Computed values

Mn₃Co₆Ga₂Sb [P-3m1]
functional: PBE
net magnetic moment μ: 1.18 Bohr magnetons per atom

InGa2AlO6 [R3], +3% biaxial strain in the (0001) plane, other dimensions held
functional: PBE
calculated band gap: 1.85 eV

CoNi₃Si₄ [Pm], +4.5% isotropic strain within the (010) plane
functional: PBEsol
calculated band gap: 0.00 eV

TaReS2Se2 [P-6m2]
functional: optB88-vdW
density of states within about 0.2 eV of the Fermi energy: 0.723 states/eV per atom

delafossite AgAlO₂ [R-3m]
functional: MACE-MPA-0 (machine-learned potential)
formation energy: -2.09 eV atom⁻¹

NaH₄BO₄ [P2₁/c], 1 GPa
functional: PBE+D3(BJ)
hole effective mass (harmonic mean over directions): 6.668 m0

NiCu₂ [Fm-3m]
functional: PBE
mass density: 7.447 g/cm^3
average nearest-neighbour interatomic distance: 2.378 Å
lattice parameter along the a axis: 5.493 Å
average Cu-site bond length (4 nearest neighbors): 2.378 Å

cubic WO₃, +0.8% isotropic strain within the (001) plane
functional: HSE06@PBE
calculated band gap: 2.12 eV
experiment: unstrained WO3 (P21/c): band gap 2.6 eV

BiNbBr8 [C2/m]
functional: PBE+D3(BJ)
remark: without LO-TO splitting
top zone-centre optical mode: 277 cm⁻¹

In₃GaS₆ [R3], -1.5% isotropic strain within the (0001) plane
functional: HSEsol
calculated minimum direct energy gap: 1.531 eV

Ag2PbGeSe4 [I-4]
functional: PBEsol
mass density: 6.035 g/cm^3
average nearest-neighbour interatomic distance: 2.519 Å
lattice parameter along the a axis: 5.979 Å
cell parameter along the c axis: 12.49 Å
average Ag-site bond length (4 nearest neighbors): 2.627 Å

Bi₃P [Cm]
functional: PET-OMat-S (machine-learned potential)
mean atomic volume: 32.1 Å^3/atom

AgSnF₆ [P-1]
functional: LDA
remark: doubtful
formation energy: -2.08 eV atom⁻¹

Mg₂Sn₃O₈ [P6₃mc]
functional: r2SCAN+rVV10
conduction-band effective mass: 0.29 m0

SrPbHf₂O₆ [I-42m]
functional: MACE-MPA-0 (machine-learned potential)
lowest ω_opt(Γ) (< 0 if imaginary): -78.87 cm⁻¹

CuAlAs₂P₂ [C2], -0.5% isotropic strain within the (001) plane
functional: PET-MAD-S 1.6 (machine-learned potential)
energy difference ΔE with respect to the unstrained lattice: 0.460 meV/atom
mean in-plane stress (negative in compression): -0.764 GPa

Se [C2/m]
functional: PBE+D3(BJ)
shortest interatomic distance involving Se: 2.651 Å

Ga₂NAs [P3m1], in the unit cell of Ga₂NP
functional: PBEsol
average nearest-neighbour interatomic distance: 2.052 Å
average As-site bond length (4 nearest neighbors): 2.318 Å

RhPtO₄ [Cmmm], uniaxial strain ε = +0.75% along [010]
functional: MACE-MPA-0 (machine-learned potential)
mean atomic volume: 11.2 Å^3/atom

tetragonal PbTiO₃
functional: GW (G0W0@LDA)
calculated minimum direct energy gap: 4.343 eV

Al₄PSb₃ [Pmm2], +2% isotropic strain within the (001) plane
functional: PET-OMat-S (machine-learned potential)
mean atomic volume: 28.1 Å^3/atom

SnGe₅N₈ [Pm], -1.2% isotropic strain within the (001) plane
functional: PBEsol
energy difference ΔE with respect to the unstrained lattice: 3.330 meV/atom
mean in-plane stress (negative in compression): -3.280 GPa

MgZn₃S₂Se₂ [P3m1]
functional: LDA
calculated minimum direct energy gap: 1.365 eV

NbTeF₂ [P4/mmm], +3.6% isotropic strain within the (001) plane
functional: PBEsol
strain perpendicular to the (001) plane: -0.556 %

ScNbPS₂ [R3m], biaxially strained by -1.5% in the (0001) plane, cell otherwise fixed
functional: optB88-vdW
density of states within about 0.2 eV of the Fermi energy: 0.453 states/eV per atom
energy difference ΔE with respect to the unstrained lattice: 5.184 meV/atom
mean in-plane stress (negative in compression): -2.989 GPa

GaAlPSb [Pmm2]
functional: PET-OMAD-S (machine-learned potential)
mean atomic volume: 24.2 Å^3/atom

Zn₂AsBr [R3m]
functional: PET-OMat-S (machine-learned potential)
remark: doubtful: it relaxed to a cell whose proportions differ from the given one's by over 8%
mean atomic volume: 28.6 Å^3/atom

3C-SiC, biaxially strained by +1% in the (001) plane, cell otherwise fixed
functional: Tersoff (force field)
energy difference ΔE with respect to the unstrained lattice: 3.346 meV/atom
mean in-plane stress (negative in compression): 5.069 GPa

Nb₂O₅ [I4/mmm]
functional: PBE
mean atomic volume: 19.1 Å^3/atom
experiment: Nb2O5 (C2/c): volume 11.91 Å³/atom (diffraction)

InGaP2 [P3m1], +1.6% biaxial strain in the (0001) plane
functional: PET-OMat-S (machine-learned potential)
remark: without LO-TO splitting
top zone-centre optical mode: 334 cm⁻¹
experiment: unstrained InGaP2 (alloy, F-43m): highest zone-centre phonon 372 cm⁻¹ (infrared transmission)

Hg₄MgSeTe₄ [I-4], uniaxial strain ε = +0.75% along [110]
functional: MACE-MPA-0 (machine-learned potential)
mean atomic volume: 35.4 Å^3/atom

NaAuTe [Cmcm], on the lattice of CuAuTe
functional: PBEsol
average nearest-neighbour interatomic distance: 2.863 Å
average Na-site bond length (6 nearest neighbors): 3.062 Å